Calculated properties

DFT-PBE run on ScZnInO4 (space group R3m) finished: average volume per atom = 13.1 Å3/atom
PBE+U run on Pb2Mn2Si2O9 (space group C2221) finished: ΔE_f = -2.30 eV atom⁻¹
MS2 run on hexagonal BeNaAgF4 (space group P6_3) finished: effective mass of electrons = 0.62 mₑ
PET-OMAD-S+D3(BJ) (machine-learned potential) run on rhombohedral ordered Sc0.6In0.4N (space group R-3m), -2% strain applied along the [0001] axis finished: average volume per atom = 11.3 Å3/atom
DFT-r2SCAN run on Sr2NiTeO6 (space group I4/m), +1% uniaxial strain along [001], other dimensions held (remark: not the ground state) finished: ⟨d_NN⟩ = 2.075 angstrom, min. Sr–1NN distance = 2.599 angstrom, longest Sr–X distance (X = first-shell neighbor) = 2.776 angstrom
DFT (LDA) run on trigonal Ca2AsCl (space group P3m1) finished: effective mass of electrons = 0.31 mₑ
GLLB-SC run on orthorhombic ZnSn5O6 (space group Pmm2), +2% strain applied along the [010] axis finished: calculated VBM–CBM gap = 0.73 eV
DFT-PBEsol run on orthorhombic ordered PtSn0.5Si0.5 (space group Pmn2_1), under biaxial strain of +2% in the (001) plane finished: average volume per atom = 17.3 Å3/atom
PET-OMat-S (machine-learned potential) run on FeCo2Te4 (space group C2/m) finished: average volume per atom = 19.8 Å3/atom
PET-OMat-S (machine-learned potential) run on cubic Ge (space group Ia-3), under biaxial strain of +1.5% in the (110) plane finished: average volume per atom = 22.3 Å3/atom [lab value: unstrained Ge (Fd-3m): volume = 22.64 Å³/atom (298 K, diffraction)]
PET-OMat-S (machine-learned potential) run on hexagonal ordered Ti0.5Zr0.5N (space group P-6m2) finished: ΔE_f = -1.66 eV atom⁻¹
AM05 run on rutile SnO2 (space group P42/mnm), -1% biaxial strain in the (110) plane finished: average volume per atom = 12.0 Å3/atom [lab value: unstrained SnO2 (P42/mnm): volume = 11.92 Å³/atom (diffraction)]
DFT-PBE run on rhombohedral PbLi8O6 (space group R-3) finished: minimum optical phonon frequency ω_min at the Γ point (imaginary modes negative) = 162.3 cm-1, average ε_∞ = 3.727, long-wavelength index of refraction (isotropic average) = 1.931
PBE+U run on rutile NiF2 (space group P4_2/mnm), under biaxial strain of -2.4% in the (001) plane finished: calculated lowest direct band-gap energy E_dir = 5.477 eV [lab value: unstrained NiF2 (P42/mnm): band gap = 9.0 eV]
DFT-PBEsol run on cubic Mn3O4 (space group Fd-3m), at p = 8 GPa finished: average volume per atom = 9.4 Å3/atom [lab value: Mn3O4 (I41/amd) at ambient pressure: volume = 11.16 Å³/atom (diffraction)]
RPBE run on BaSrHf2O6 (space group P4/mmm) finished: calculated VBM–CBM gap = 3.92 eV
DFT-r2SCAN run on Ti2Se3S, sheet, +4.5% biaxial strain in its plane finished: IP = 6.58 eV
SevenNet-0 (machine-learned potential) run on rhombohedral NbZr3C4 (space group R-3m), under biaxial strain of +2% in the (0001) plane, other dimensions fixed finished: strain energy = 17.01 meV atom⁻¹, mean in-plane stress σ_∥ (positive = tensile) = 10.31 GPa
DFT-PBE run on rhombohedral Al2GaB2N5 (space group R3m) finished: transverse elastic wave velocity in the polycrystal = 5.082 km s⁻¹, θ_D^el = 812.7 K
DFT-PBEsol run on orthorhombic AlTa (space group Cmmm) finished: average volume per atom = 16.4 Å3/atom
PET-OMat-S (machine-learned potential) run on rhombohedral In4NPAs2 (space group R3m) finished: average volume per atom = 25.2 Å3/atom
PBE+D3(BJ) run on Al4PN3 (space group P-43m) (remark: doubtful) finished: theoretical Vickers hardness (H_v, empirical model) = 11.62 GPa, v_L (polycrystal) = 9.233 km s⁻¹, transverse elastic wave velocity in the polycrystal = 5.072 km s⁻¹, θ_D^el = 724.4 K
DFT-PBEsol run on cristobalite-type BAsO4, under biaxial strain of -0.75% in the (110) plane finished: minimum optical phonon frequency ω_min at the Γ point (imaginary modes negative) = 204.0 cm-1, average ε_∞ = 3.110, long-wavelength index of refraction (isotropic average) = 1.763 [lab value: unstrained BAsO4 (tetragonal, I-4): refractive index = 1.68 (at 589 nm)]
PBE+D3 run on ilmenite BiNaO3 finished: ΔE_f = -1.18 eV atom⁻¹
DFT-PBE run on cubic Mo2WRu (space group Fm-3m), at the lattice parameters of NbWMo2 finished: θ_D^el = 318.5 K
DFT-PBEsol run on trigonal AlScBiN3 (space group P3m1) finished: ΔE_f = -0.72 eV atom⁻¹
HSE06@PBE run on orthorhombic SiO2 (space group Pccn) finished: calculated lowest direct band-gap energy E_dir = 7.487 eV [lab value: SiO2 (P42/mnm): optical gap = 8.75 eV (single crystal, 290 K, optical absorption threshold)]
HSE06@PBE run on cubic ZrNF (space group F-43m) finished: calculated VBM–CBM gap = 4.93 eV
DFT-PBEsol run on tetragonal TiBaO3 (space group P4mm), at p = 2 GPa finished: ΔV/V = -1.437 %
DFT-PBEsol run on tetragonal SnTiSr2O6 (space group I4/m), +3% strain applied along the [110] axis finished: calculated VBM–CBM gap = 2.68 eV
DFT-PBEsol run on H-phase AlTi2N, under biaxial strain of -2% in the (0001) plane finished: calculated VBM–CBM gap = 0.00 eV [lab value: unstrained AlTi2N (MAX phase, P63/mmc): band gap = 0 eV (a metal, no gap)]
mBJ run on orthorhombic Ti2LaKO6 (space group Amm2), +1% strain applied along the [001] axis finished: calculated lowest direct band-gap energy E_dir = 3.427 eV